Calculated properties

Mg₂Hg₂SSe₃ (P3m1) (under biaxial strain of -3% in the (10-10) plane, other dimensions fixed) was studied in PET-OMAD-S (machine-learned potential) (remark: without LO-TO splitting), where its highest zone-center phonon equals 364 cm-1.

Ti₂NbSi₂ (P4/mbm) (+3% axial strain in the [110] direction) was studied in DFT-PBEsol (remark: without LO-TO splitting), where its highest zone-center phonon equals 476 cm-1.

AgF (P63/mmc) was studied in WC (remark: without LO-TO splitting), where its highest zone-center phonon equals 345 cm-1.

CuSbN2 (I-42d) was studied in DFT-PBEsol (remark: without LO-TO splitting), where its highest zone-center phonon equals 604 cm-1.

SrCuTeF (P4/nmm) (-1.2% axial strain in the [100] direction) was studied in DFT (r2SCAN) (remark: without LO-TO splitting), where its highest zone-center phonon equals 278 cm-1.

L21 TiCo₂Al (+2% axial strain in the [110] direction) was studied in SevenNet-l3i5 (machine-learned potential) (remark: without LO-TO splitting), where its highest zone-center phonon equals 266 cm-1.

Within hybrid DFT (HSE06), NaRuF₆ (R-3) (remark: doubtful: it relaxed to a cell whose proportions differ from the given one's by over 8%; without LO-TO splitting) is found to have a highest zone-center phonon of 687 cm-1.

AgIn₂NiBiSb (C2) was studied in DFT-PBEsol (remark: without LO-TO splitting), where its highest zone-center phonon equals 162 cm-1.

ordered InP₀.₅Sb₀.₅ (C2/m) was studied in DFT-PBEsol (remark: without LO-TO splitting), where its highest zone-center phonon equals 184 cm-1.

CoPd₃ (P4/mmm) (biaxial ε∥ = -1%, (001) plane) was studied in SOGGA (remark: without LO-TO splitting), where its highest zone-center phonon equals 260 cm-1.

Within PBE0, Mg₆SeTe₅ (R3) (biaxial ε∥ = +3%, (10-10) plane) (remark: without LO-TO splitting) is found to have a highest zone-center phonon of 267 cm-1.

Rb₂CaCl₂I₂ (I4/mmm) (at a pressure of 4.5 GPa) was studied in DFT (r2SCAN) (remark: without LO-TO splitting), where its highest zone-center phonon equals 380 cm-1.

Within PET-OMat-S (machine-learned potential), D019 Fe₃Ga (+1.6% [0001] uniaxial strain, lateral dimensions fixed) (remark: without LO-TO splitting) is found to have a highest zone-center phonon of 279 cm-1.

Within DFT (LDA), AgCuTlInS₄ (I-4) (remark: without LO-TO splitting) is found to have a highest zone-center phonon of 325 cm-1.

TaSi (P-6m2) was studied in DFT-PBEsol (remark: without LO-TO splitting), where its highest zone-center phonon equals 417 cm-1.

Within HSE06+D3, MgOBr (C2/m) (remark: without LO-TO splitting) is found to have a highest zone-center phonon of 1001 cm-1.

Within DFT (r2SCAN), B₂PAs (I-42d) (remark: without LO-TO splitting) is found to have a highest zone-center phonon of 792 cm-1.

Within PET-MAD-S 1.6 (machine-learned potential), ordered W₀.₂₅Mo₀.₇₅ (Cmmm) (remark: without LO-TO splitting) is found to have a highest zone-center phonon of 219 cm-1.

Experiment gives unstrained AgInSe2 (I-42d) a highest zone-centre phonon of 219 cm⁻¹ (single crystal, polarised far-infrared reflectivity at room temperature). silver indium selenide (AgInSe₂) (R-3m) (+1.5% [1-100] uniaxial strain, lateral dimensions fixed) was studied in DFT (r2SCAN) (remark: without LO-TO splitting), where its highest zone-center phonon equals 172 cm-1.

Within DFT-PBEsol, CuPN₂ (I-42d) (remark: without LO-TO splitting) is found to have a highest zone-center phonon of 980 cm-1.

LuCoSi (P4/nmm) was studied in DFT-PBEsol (remark: without LO-TO splitting), where its highest zone-center phonon equals 376 cm-1.

Within hybrid DFT (HSE06), V₅Ni (P2/m) (remark: without LO-TO splitting) is found to have a highest zone-center phonon of 310 cm-1.

Within SOGGA11, IrAgCuAl (F-43m) (in the unit cell of IrPdCuAl) (remark: without LO-TO splitting) is found to have a highest zone-center phonon of 287 cm-1.

MoPt₃Al₂ (P4/mmm) (in the unit cell of MoRh₃Al₂) was studied in DFT-PBEsol (remark: without LO-TO splitting), where its highest zone-center phonon equals 380 cm-1.

Within hybrid DFT (HSE06), PdPt₃Zn₄ (P4/mmm) (remark: without LO-TO splitting) is found to have a highest zone-center phonon of 213 cm-1.

Cu₂ZnGeTe₃S (Cm) (+3.6% axial strain in the [010] direction) was studied in DFT-PBEsol (remark: without LO-TO splitting), where its highest zone-center phonon equals 301 cm-1.

Within DFT-PBEsol, CsLiZnO2 (P3m1) (remark: without LO-TO splitting) is found to have a highest zone-center phonon of 544 cm-1.

Within DFT-PBEsol, ZnZrF6 (R-3) (remark: without LO-TO splitting) is found to have a highest zone-center phonon of 652 cm-1.

W2Si3C5 (R3m) was studied in DFT (r2SCAN) (remark: without LO-TO splitting), where its highest zone-center phonon equals 854 cm-1.

TaNb₂SiC₄ (P3m1) was studied in DFT-PBEsol (remark: without LO-TO splitting), where its highest zone-center phonon equals 698 cm-1.

Within DFT-PBEsol, Zr₈Pt₂AgAu (I4/mmm) (under biaxial strain of -2.4% in the (100) plane, other dimensions fixed) (remark: without LO-TO splitting) is found to have a highest zone-center phonon of 244 cm-1.

Within MACE-MPA-0+D3(BJ) (machine-learned potential), dichlorodifluoromethane (CCl₂F₂) (Fdd2) (remark: doubtful: it relaxed to a cell whose proportions differ from the given one's by over 8%; without LO-TO splitting) is found to have a highest zone-center phonon of 997 cm-1.